Computed values

* ZrAuCuZn (F-43m): r²SCAN+SOC electronic density of states near the Fermi level (within about 0.2 eV) 0.353 states/eV per atom, average Fermi velocity 5.355 10⁵ m/s
* Zn2AuNiSr (Cmcm, No. 63): r2SCAN (remark: without LO-TO splitting) highest phonon wavenumber at q = 0 (without LO–TO splitting) 220 cm^-1
* TlBiS2 (R-3m), at 1 GPa: r2SCAN lowest Γ-point phonon frequency excluding acoustic modes (imaginary reported as negative) 41.90 cm^-1
* RuZrSe (F-43m, No. 216): PET-OMat-S (machine-learned potential) V/N 18.9 Å^3/atom
* InGa3Al2P2As4 (P1): r²SCAN+SOC (remark: doubtful: it includes the strain energy of another functional's geometry) E_mix (ref. Ga2AlPAs2 and In2AlPAs2, both Cm) 9.834 meV per atom
* paraelectric Al2BaO4: HSE06 theoretical minimum direct energy gap 5.776 eV [expt.: Al2BaO4 (P63): optical gap = 6.5 eV (roughly, at 10 K, by ultraviolet excitation spectroscopy, on a powder)]
* TiTaSi2 (P2/m): PBEsol E_form -0.27 eV atom⁻¹
* ordered Zn0.5Cd0.25Hg0.25S0.75Se0.25 (Pm, No. 6), +1.2% biaxial strain parallel to (001): PBEsol strain energy E_s 1.996 meV per atom, mean biaxial stress (tension positive) 1.172 GPa
* VB2 (R-3m, No. 166), under uniaxial strain of -1.6% in the [0001] direction: r2SCAN average transverse strain 0.262 %
* ZrPtGeSi (Pmn21): WC electronic density of states near the Fermi level (within about 0.2 eV) 0.290 states/eV per atom
* Nb2SnO6 (C2/c, No. 15), -3% biaxial strain parallel to (001): PBEsol strain energy E_s 16.28 meV per atom, mean biaxial stress (tension positive) -6.965 GPa
* Ti2N2O (Cmc21): PBEsol+DMFT theoretical electronic band gap 3.07 eV
* ZnAgNi2 (P4/mmm, No. 123): HSE03 electronic density of states near the Fermi level (within about 0.2 eV) 0.219 states/eV per atom, average Fermi velocity 7.382 10⁵ m/s, isotropic shear modulus μ (Hill approximation) 51.61 GPa, E_Hill 137.6 GPa, elastic constant C11 174.1 GPa, elastic constant C12 111.9 GPa
* ordered Cs0.5K0.5CdAs (P4mm, No. 99): PBEsol V/N 29.3 Å^3/atom
* ordered Mo3Sn0.5Ge0.5 (Pm-3, No. 200): LDA E_form -0.10 eV atom⁻¹
* ordered Si2.25Ge0.75N4 (P1, No. 1): DD-PBE0 theoretical electronic band gap 6.20 eV
* AgBaGe (P-6m2, No. 187): HSE06 electronic density of states near the Fermi level (within about 0.2 eV) 0.675 states/eV per atom, average Fermi velocity 4.226 10⁵ m/s
* PdZr (P4/nmm, No. 129): MS-B86bl E_form -0.63 eV atom⁻¹ [expt.: PdZr (Cm): formation enthalpy = -122.6 kJ/mol (high-temperature mixing calorimetry at 1400 K)]
* B3 BeS: PBEsol polycrystalline Poisson's ratio ν (Hill average) 0.222, isotropic aggregate V_P 8.770 km s⁻¹, isotropic aggregate V_S 5.241 km s⁻¹, Θ_D (elastic) 713.5 K
* YNiSb (P63/mmc): r2SCAN V/N 21.1 Å^3/atom [expt.: YNiSb (F-43m): volume = 20.96 Å³/atom (diffraction)]
* Ni2YB2C (I4/mmm, No. 139), -1.2% biaxial strain parallel to (100): r2SCAN V/N 10.6 Å^3/atom
* Mo2VS5Se (P3m1, No. 156): r²SCAN+D3(BJ) V/N 18.1 Å^3/atom
* ordered TiGe0.5Si1.5 (Pmm2, No. 25): PBEsol V/N 14.3 Å^3/atom
* Pb3BeS4 (C2/m, No. 12): PET-OMat-S (machine-learned potential) (remark: without LO-TO splitting) highest phonon wavenumber at q = 0 (without LO–TO splitting) 944 cm^-1
* Sr2BaBPO3 (P63mc, No. 186): r²SCAN+D3(BJ) mean electronic dielectric constant ε_∞ 4.478, directionally averaged long-wavelength refractive index 2.116, birefringence (n_e − n_o) -0.088
* SnCo2Ti (I4/mmm, No. 139): PBEsol+DMFT theoretical electronic band gap 0.00 eV
* ordered Mg0.5Zn0.5S0.5Se0.5 (Pmm2, No. 25), +2% (001) biaxial strain, out-of-plane dimension fixed: LAK theoretical minimum direct energy gap 2.844 eV
* Sn2CuAu2Ni (Immm, No. 71), +2.25% uniaxial deformation along [001], cell otherwise fixed: PET-OMat-S (machine-learned potential) strain energy E_s 4.664 meV per atom, uniaxial stress (+ tensile, − compressive) 3.532 GPa
* Hf2ZrS2Se4 (C2, No. 5): rVV10 E_form -1.42 eV atom⁻¹
* BiRbSTe (R3m, No. 160): vdW-DF3-opt2 (remark: doubtful: it includes the strain energy of another functional's geometry) E_form -0.76 eV atom⁻¹
* Zr2HfSiC4 (P3m1, No. 156), +1.5% biaxial strain parallel to (11-20): DD-r²SCANH theoretical electronic band gap 1.25 eV
* ZrKNO5 (C2/c, No. 15): SevenNet-l3i5 (machine-learned potential) (remark: without LO-TO splitting) highest phonon wavenumber at q = 0 (without LO–TO splitting) 959 cm^-1